Calculated properties

Ni2GaAs [Pmn21] was studied in PET-OMat-S (machine-learned potential), where its bulk modulus K equals 129 GPa.
The (001) surface of CuAuSn [I4/mmm] (12.8 Å film) was studied in r2SCAN (remark: doubtful: it includes the strain energy of another functional's geometry), where its surface energy per unit area equals 0.75 J m-2.
The (0001) face of VAlO3 [R-3] (13.6 Å thick film) was studied in PBE, where its N(E) within ~0.2 eV of EF equals 0.661 states/eV per atom, its spin polarisation in the vicinity of the Fermi level equals 100 % and its highest spin moment of any atom equals 2.014 μ_B.
Within rev-vdW-DF2, NbW2MoSe8 [P-6m2] is found to have an E_form of -0.66 eV atom⁻¹.
Within PBEsol, the (100) face of GeSiN2O [P21] (19.2 Å thick film) is found to have a calculated energy band gap of 2.99 eV.
AlCu2InO4 [P-3m1] was studied in MACE-MPA-0 (machine-learned potential), where its volume per atom equals 12.3 Å³/atom.
Within PBEsol, the (110) face of Ni3Sn2Sb2 [C2/m] (11.4 Å thick film) is found to have a work function φ of 4.50 eV.
Within PBEsol, Ti2SiO6 [C2] is found to have a static dielectric constant of 6.6.
Within r2SCAN, the (001) face of YP [Fm-3m] (11.2 Å thick film) is found to have a work function φ of 3.91 eV.
A neutral vacancy on the vanadium sublattice (v_V) in corundum V2O3 (calculated in a cell of 40 atoms) was studied in PBEsol, where its average displacement of first-nearest-neighbor atoms away from the defect site equals 0.104 Å and its maximum change in position of a host atom equals 0.134 Å.
A freestanding sheet of MoWTe4 was studied in HSE06 (remark: doubtful: the step to a band edge, which was taken from another method's bands, may not hold here), where its ionization energy equals 5.11 eV.
Within PBE, IrPt3Al6 [P3m1] is found to have a N(E) within ~0.4 eV of EF of 0.257 states/eV per atom.
Within PBE+D3(BJ), TiSnS4 [C2/m] is found to have an E_form of -0.91 eV atom⁻¹.
Within PBEsol+D3(BJ), a neutral vacancy on the gallium sublattice (V_Ga) in LuGa3 [Pm-3m] (calculated in a cell of 32 atoms) (remark: doubtful) is found to have a N(E) within ~0.4 eV of EF of 0.372 states/eV per atom.
Within PBEsol, the (001) face of TiTaSi4 [P2/c] (8.3 Å thick film) is found to have an average distance from each atom to its closest neighbor of 2.505 Å, a film thickness t from the outermost nuclear positions of 7.298 Å and a shortest nearest-neighbor distance of 2.471 Å.
A thin film exposing the (001) face of IrGe (thickness of about 9 Å, with substitution of the outermost Ge by Ga) was studied in PBEsol, where its N(E) within ~0.2 eV of EF equals 0.503 states/eV per atom.
Within r2SCAN, the (110) face of TiNbRu2 [P4/mmm] (6.6 Å thick film) (remark: doubtful: it includes the strain energy of another functional's geometry) is found to have a surface energy per unit area of 2.44 J m-2.
Neutral antisite germanium on the carbon sublattice (Ge_C) in Ge3C [P63mc] (calculated in a cell of 32 atoms) was studied in PBE, where its N(E) within ~0.4 eV of EF equals 0.131 states/eV per atom.
La3LuO6 [R-3] was studied in PBE, where its volume per atom equals 17.3 Å³/atom.
The (11-20) surface of GaAlPSb [R3m] (8.2 Å film) was studied in PBE0@PBE, where its calculated energy band gap equals 2.07 eV.
Experiment gives Co (Fm-3m) a volume of 11.13 Å³/atom (diffraction). Within MEAM (force field), Co [Fm-3m] is found to have a volume per atom of 11.1 Å³/atom.
Within rev-vdW-DF2, a freestanding sheet of rhombohedral graphite (C) [R-3m] (2L) is found to have an average distance from each atom to its closest neighbor of 1.423 Å, a thickness between the outermost atoms of 3.358 Å and a mean spacing of neighbouring layers of 3.357 Å.
Within PET-OMAD-S (machine-learned potential), Hf3W3C5N [P31m] is found to have a volume per atom of 11.3 Å³/atom.
Within RPBE, the (110) face of α-CsCl (8.4 Å thick film) is found to have an electron affinity (EA) of 0.87 eV.